Simulation summary

Ni<sub>4</sub>Pd<sub>3</sub>Co (100) surface (space group I4/mmm, no. 139), thickness t = 5.5 Å; GGA-PBEsol; magnetic moment: 0.77 μB per atom
GaAg<sub>2</sub>Y<sub>3</sub> (space group C2/m, no. 12); GGA-PBEsol; bulk modulus K: 75 GPa
Au6MgCu7 (space group Amm2); HSE; density of states N(E) averaged over approximately E<sub>F</sub> ± 0.4 eV: 0.242 states/eV per atom
HgMg<sub>7</sub>S<sub>2</sub>Te<sub>6</sub> (space group Pm, no. 6); r2SCAN0; calculated VBM–CBM gap: 2.86 eV
RuNi5 (space group Pmmn); HSE; density of states N(E) averaged over approximately E<sub>F</sub> ± 0.4 eV: 0.220 states/eV per atom; spin polarization near the Fermi level: -20.74 %; maximum spin magnetic moment on a single atom: 1.909 μB
InTi<sub>4</sub>SbN<sub>2</sub> (11-20) surface (space group P-6m2, no. 187), thickness t = 6.3 Å; HSE; calculated VBM–CBM gap: 0.00 eV
VMgO<sub>3</sub> (space group Cmcm, no. 63), Mo-for-vanadium substitution (Mo<sub>V</sub>), 1/6 substitution; LDA; cell spin magnetic moment: 5 μB; maximum spin magnetic moment on a single atom: 1.113 μB
NbTiPbBaO<sub>6</sub> (space group I4/mmm, no. 139); MACE-MPA-0 (machine-learned potential); polycrystalline transverse sound velocity: 3.257 km s⁻¹; Θ<sub>D</sub> (elastic): 453.5 K
Zn<sub>2</sub>Ba (110) surface (space group Imma, no. 74), thickness t = 10.5 Å; r²SCAN; density of states N(E) averaged over approximately E<sub>F</sub> ± 0.2 eV: 0.605 states/eV per atom
D03 AlCu<sub>3</sub>, vanadium-for-Cu substitution (next to 4 Al and 4 Cu), 1/24 substitution; GGA-PBEsol; energy of substitution: 1.08 eV
WP2 (space group C2/m), Y substituting for W, 1 in 12; PET-OMat-S (machine-learned potential); energy of substitution: -0.06 eV
AlGa<sub>5</sub>Sb<sub>6</sub> (space group Pm, no. 6), Te-for-Sb substitution (Te<sub>Sb</sub>) (site 5 of 6), 1/12 substitution; HSE (remark: doubtful: it includes the strain energy of another functional's geometry); energy of substitution: 0.57 eV
ZrLi<sub>2</sub>Rb<sub>2</sub>Te<sub>4</sub> (space group C2, no. 5), neutral Zr antisite on the Li site (Zr<sub>Li</sub>) (site 2 of 2), 36 atoms per supercell; HSE; average nearest-neighbor outward relaxation at the defect site: 0.006 Å; largest atomic shift in the host crystal: 0.168 Å
InCsBr<sub>3</sub> (110) surface (space group Fm-3m, no. 225), thickness t = 16.1 Å; LDA; electron affinity (EA): 4.66 eV
LuYGe<sub>2</sub>O<sub>7</sub> (space group C2, no. 5); GGA-PBEsol; polycrystalline transverse sound velocity: 2.886 km s⁻¹; Θ<sub>D</sub> (elastic): 402.7 K
ZrAu (space group P4/nmm), Pd substituting for Au, 1 in 16; GGA-PBEsol; energy of substitution: -0.10 eV
HMnCl<sub>3</sub> (space group P-1, no. 2), sheet, number of layers: 2; HISS (remark: not the ground state); calculated VBM–CBM gap: 5.67 eV
SnLaMg (space group P-62m, no. 189), Zr-for-La substitution (Zr<sub>La</sub>), 1/9 substitution; BEEF-vdW; density of states N(E) averaged over approximately E<sub>F</sub> ± 0.4 eV: 0.787 states/eV per atom
Sn<sub>3</sub>V<sub>2</sub>S<sub>10</sub> (space group C2/m, no. 12), sheet, number of layers: 2; r²SCAN; magnetic moment: 0.13 μB per atom
Sr2MoO5 (space group C2/m), Y substituting for Sr (6-fold site), 1 in 8; GGA-PBEsol; cell spin magnetic moment: 1 μB; maximum spin magnetic moment on a single atom: 0.245 μB
In3Se4, Pb substituting for In (6-fold site) in a sheet, 1 in 12; HSE; energy of substitution: 0.19 eV
Zr6CuBi2 (space group P31m), Sb substituting for Bi, 1 in 6; GGA-PBEsol; density of states N(E) averaged over approximately E<sub>F</sub> ± 0.4 eV: 0.841 states/eV per atom
Ga<sub>2</sub>AlN<sub>3</sub> (100) surface (space group Cmc2<sub>1</sub>, no. 36), thickness t = 4.7 Å; r²SCAN; calculated VBM–CBM gap: 1.85 eV; vs expt.: Ga2AlN3 (alloy, P63mc): band gap 4.09 eV (film, photoluminescence peak)
Mo<sub>2</sub>ZrN<sub>3</sub> (space group P6<sub>3</sub>/mcm, no. 193), neutral Mo antisite on the Zr site (Mo<sub>Zr</sub>), 36 atoms per supercell; SCAN+rVV10; density of states N(E) averaged over approximately E<sub>F</sub> ± 0.4 eV: 0.423 states/eV per atom
Ni<sub>2</sub>PtRhGe<sub>2</sub> (space group P4mm, no. 99); TPSS; density of states N(E) averaged over approximately E<sub>F</sub> ± 0.4 eV: 0.489 states/eV per atom
Cr<sub>2</sub>CaSrO<sub>8</sub> (100) surface (space group I-4m2, no. 119), thickness t = 3.7 Å; HSEsol (remark: doubtful: it includes the strain energy of another functional's geometry); surface energy σ: 0.33 J/m^2
SnGaMg<sub>2</sub>Sr<sub>2</sub> (space group Pmc2<sub>1</sub>, no. 26); HSEsol; calculated VBM–CBM gap: 0.00 eV
Al<sub>2</sub>B<sub>2</sub>N<sub>3</sub>As (010) surface (space group Cm, no. 8), thickness t = 6.6 Å; HSE12s+SOC (remark: doubtful: this k-mesh is coarse for a metal); electron affinity (EA): 3.23 eV
Zn<sub>3</sub>MgS<sub>4</sub> (010) surface (space group Cm, no. 8), thickness t = 7.7 Å; r²SCAN; calculated direct gap E<sub>g</sub>,dir: 3.376 eV; vs expt.: Zn0.75Mg0.25S (alloy, P63mc): band gap 3.95 eV (film, 300 K, optical transmission)
AlPt<sub>2</sub>Hf<sub>2</sub>Sb (110) surface (space group I-42d, no. 122), thickness t = 6.6 Å; HSE; calculated VBM–CBM gap: 0.00 eV
ZnMn2SnO6 (space group R3), N substituting for O (3-fold site), 1 in 24; LDA; cell spin magnetic moment: 31 μB; maximum spin magnetic moment on a single atom: 4.370 μB
Ga<sub>3</sub>PdPt<sub>4</sub>Sr<sub>2</sub> (space group P-4m2, no. 115), Si-for-Ga substitution (Si<sub>Ga</sub>) (8-fold site), 1/12 substitution; r²SCAN; density of states N(E) averaged over approximately E<sub>F</sub> ± 0.4 eV: 0.408 states/eV per atom